## ordered Ge0.3Si0.7 in R3m, +0.75% isotropic strain within the (0001) plane
DFT-r2SCAN results
lowest zone-center optical phonon frequency (negative if imaginary): 66.07 cm⁻¹

## Zr3Ti3Te4 in Amm2, +2% uniaxial strain along [100], other dimensions held
rVV10 results
remark: without LO-TO splitting
top zone-centre optical mode: 232 cm⁻¹

## La2Co2PbSi in P4mm, in the La2Co2GeSi lattice
DFT-r2SCAN results
density of states within about 0.2 eV of the Fermi energy: 0.550 states/eV per atom
spin polarization near EF: 9.81 %
maximum spin magnetic moment on a single atom: 0.696 Bohr magnetons

## Nb in Fddd, +1.5% biaxial strain in the (010) plane
DFT-HSE06 results
remark: doubtful
strain energy: 5.974 meV per atom

## CuHg2AlTe4 in I-42m
MACE-MPA-0 (machine-learned potential) results
formation energy: -0.3 eV per atom

## CdNiC2O6 in R-3, +1% biaxial strain in the (0001) plane
DFT-PBEsol results
volume per atom: 10 Å³/atom

## Zr3S3Se2Te in P3m1, -0.8% isotropic strain within the (0001) plane
BEEF-vdW results
computed band gap Eg: 0.0 eV

## ScMoV4 in F-43m
DFT-r2SCAN results
density of states within about 0.2 eV of the Fermi energy: 1.908 states/eV per atom

## PbHg4Te5 in Imm2
DFT-HSE06 results
density ρ: 7.259 g/cc
average nearest-neighbor distance: 2.867 angstrom
a: 4.672 angstrom
b-axis length: 24.23 angstrom
c: 6.659 angstrom
average Te-site bond length (4 nearest neighbors): 2.911 angstrom

## ordered SnHgS0.5TeSe0.5 in Pm
r2SCAN+rVV10 results
density ρ: 7.718 g/cc
average nearest-neighbor distance: 2.845 angstrom
a: 4.269 angstrom
b-axis length: 4.151 angstrom
c: 12.32 angstrom
angle between the a and c axes of the conventional cell: 97.93 deg

## TaPt2Se2S3Te in Cm
r2SCAN+D3(BJ) results
formation energy: -0.6 eV per atom

## cubic zirconium trialuminide, in the ZrPt3 lattice
PET-OMat-S (machine-learned potential) results
lowest zone-center optical phonon frequency (negative if imaginary): 221.0 cm⁻¹

## BeInAlSe2S2 in C2
DFT-PBEsol results
static relative permittivity: 10

## La4Pt2Cu3Ag3 in Fmm2
WC results
density of states within about 0.4 eV of the Fermi energy: 0.643 states/eV per atom

## SrCaF2 in R-3m
DFT-PBEsol results
volume per atom: 22 Å³/atom

## BaRh2GeAs in I4mm
HISS+SOC results
volume per atom: 21 Å³/atom

## VWP2 in Imm2
DFT-PBEsol results
computed band gap Eg: 0.0 eV

## BaIrGeO6 in P312
mBEEF results
remark: not the ground state
volume per atom: 15 Å³/atom

## AlN in F-43m, +1.12% shear strain between [110] and [001]
DFT-HSE06 results
computed lowest direct band-gap energy E_dir: 5.520 eV
experimental value: AlN (F-43m): smallest direct gap = 5.93 eV (film, spectroscopic ellipsometry)

## MgSeO4 (magnesium selenate) in I-4, (001) biaxial strain, ε∥ = +1.5%, ε⊥ = 0
HSE06+BSE results
lowest direct exciton binding energy: 2.988 eV
lowest bright exciton energy: 4.638 eV
n(589 nm) with excitonic effects: 1.558

## In5GaNP4As in R3
DFT-r2SCAN results
hole conductivity effective mass (directional harmonic mean): 0.149 m₀
max. Γ phonon freq. (computed cell): 479.6 cm⁻¹
E_mix (ref. In6NP4As and Ga6NP4As, both R3): -16.93 meV per atom

## NiSiP2 in P-4m2
DFT (LDA) results
Debye temperature from elastic constants: 442.6 K

## PbCd2S3 in Imm2, ε_[001] = +3%, uniaxial
DFT-r2SCAN results
strain energy: 1.191 meV per atom
uniaxial stress (+ tensile, − compressive): 0.484 GPa

## TiPt2 in Immm
HSEsol results
density of states within about 0.2 eV of the Fermi energy: 0.358 states/eV per atom
average Fermi velocity: 6.202 10⁵ m/s

## ordered Ga0.25Al0.75P0.25As0.75 in Cm, -1.5% isotropic strain within the (010) plane
LDA+SOC results
computed lowest direct band-gap energy E_dir: 1.351 eV

## Mg2SeTe in R-3m
DFT-PBEsol results
static relative permittivity: 21

## HfPtPdCu in I-4m2, (001) biaxial strain, ε∥ = +2.4%, ε⊥ = 0
r2SCAN+SOC results
density of states within about 0.2 eV of the Fermi energy: 0.370 states/eV per atom
average Fermi velocity: 5.529 10⁵ m/s
strain energy: 21.92 meV per atom
average of the two in-plane principal stresses (tension taken as positive): 8.943 GPa

## Sr2TiRuO6 in Fm-3m
DFT-r2SCAN results
density ρ: 5.812 g/cc
average nearest-neighbor distance: 2.113 angstrom
a: 7.831 angstrom
mean separation ⟨d⟩ between titanium and its 6 closest neighbors: 1.947 angstrom
mean separation ⟨d⟩ between ruthenium and its 6 closest neighbors: 1.969 angstrom

## CsBaAs in P4/nmm
PET-OMat-S+D3(BJ) (machine-learned potential) results
volume per atom: 45 Å³/atom

## CoNiCuAl2 in P3m1
HSE12s+SOC results
computed band gap Eg: 0.0 eV

## RhInBr6 in C2
rVV10 results
formation energy: -0.9 eV per atom

## AgGaI4 in I-4, at p = 3 GPa
DFT-r2SCAN results
volume per atom: 34 Å³/atom